With DFT (r2SCAN), we obtain for Zn2CaAsP [P21/m] a volume per atom of 19.9 Å^3/atom.
Calculations on MnAlSi (manganese aluminum silicide) [I4mm] with DFT (r2SCAN) yield a volume per atom of 11.9 Å^3/atom.
With DFT (r2SCAN), we obtain for Ca3HgC2 (calcium mercury carbide) [P4/mmm] a volume per atom of 22.8 Å^3/atom.
Calculations on KCu3Te3 [Pm-3n] with DFT (r2SCAN) yield a volume per atom of 27.2 Å^3/atom.
Calculations on PO2 [Pnma] with hybrid DFT (HSE06) yield a volume per atom of 13.1 Å^3/atom.
With r2SCAN+rVV10, we obtain for Rb2Tl3InCr6O24 [P-3] a volume per atom of 15.4 Å^3/atom.
Calculations on the Ca-Ni-In compound CaNiIn2 [Cmcm] with DFT (r2SCAN) yield a volume per atom of 21.3 Å^3/atom.
Calculations on Ru2BH [P63/mmc] with DFT (PBEsol) yield a volume per atom of 8.9 Å^3/atom.
With DFT (PBEsol), we obtain for dinickel phosphide [Fm-3m] a volume per atom of 11.6 Å^3/atom. Experimentally, Ni2P (P-62m) has a volume of 11.17 Å³/atom (diffraction).
With DFT (r2SCAN), we obtain for LiCu2VO4 (lithium copper vanadium oxide) [P-42m] a volume per atom of 11.1 Å^3/atom.
Calculations on zinc blende palladium hydride with DFT (r2SCAN) yield a volume per atom of 9.3 Å^3/atom. Experimentally, PdH (Fm-3m) has a volume of 8.52 Å³/atom (diffraction).
With r2SCAN+rVV10, we obtain for CsCdIBr2 [P4/mmm] a volume per atom of 35.9 Å^3/atom.
Calculations on strontium tellurite [P1] with DFT (r2SCAN) yield a volume per atom of 17.4 Å^3/atom. Experimentally, SrTeO3 (C2) has a volume of 17.89 Å³/atom (295 K, diffraction).
With r2SCAN+rVV10, we obtain for Sr2GaNbO6 (strontium gallium niobium oxide) [I4/m] a volume per atom of 12.2 Å^3/atom.
Calculations on Rb2UTiO6 (rubidium uranium titanium oxide) [P4mm] with DFT (r2SCAN) yield a volume per atom of 14.5 Å^3/atom.
With DFT (r2SCAN), we obtain for Ce3BC3 [P4/mmm] a volume per atom of 15.8 Å^3/atom.
Calculations on CaMg6ZrB4 (calcium magnesium zirconium boride) [P3m1] with DFT (PBEsol) yield a volume per atom of 16.7 Å^3/atom.
With r2SCAN+rVV10, we obtain for ZrBa2O3F2 [I-4m2] a volume per atom of 16.9 Å^3/atom.
With DFT (r2SCAN), we obtain for calcium metavanadate [I4/mmm] a volume per atom of 13.0 Å^3/atom.
With DFT (r2SCAN), we obtain for Li3InP2 (lithium indium phosphide) [I-42d] a volume per atom of 18.1 Å^3/atom.
With DFT (r2SCAN), we obtain for VRbTeO6 [P21] a volume per atom of 14.0 Å^3/atom.
Calculations on KGeAs [P63mc] with r2SCAN+rVV10 yield a volume per atom of 26.8 Å^3/atom.
With r2SCAN+rVV10, we obtain for SnGeCl2F2 [P21] a volume per atom of 21.5 Å^3/atom.
With r2SCAN+rVV10, we obtain for BaPtBiAs [Cmcm] a volume per atom of 26.5 Å^3/atom.
Calculations on NaAsSe2 [Pm] with r2SCAN+rVV10 yield a volume per atom of 24.8 Å^3/atom. When NaAsSe2 (Pc) is measured, the volume is 25.47 Å³/atom (100 K, diffraction).
Calculations on antimony trifluoride [Pnma] with rev-vdW-DF2 yield a volume per atom of 16.4 Å^3/atom. As measured, SbF3 (Ama2) has a volume of 16.76 Å³/atom (diffraction).
With r2SCAN+rVV10, we obtain for NaLi3I4 [P21] a volume per atom of 34.5 Å^3/atom.
With optB86b-vdW, we obtain for cubic germanium telluride a volume per atom of 26.6 Å^3/atom. Experiment gives it a volume of 27.16 Å³/atom (diffraction).
With DFT (r2SCAN), we obtain for Pd2PtH2 (palladium platinum hydride) [P-3m1] a volume per atom of 10.5 Å^3/atom.
With HSE06+D3, we obtain for CdAs2 [Pna21] a volume per atom of 26.2 Å^3/atom.
With r2SCAN+rVV10, we obtain for rock salt gallium telluride a volume per atom of 24.7 Å^3/atom. When GaTe (C2/m) is measured, the volume is 29.94 Å³/atom (diffraction).
With DFT (r2SCAN), we obtain for the Ca-Ni compound CaNi [R-3m] a volume per atom of 24.7 Å^3/atom.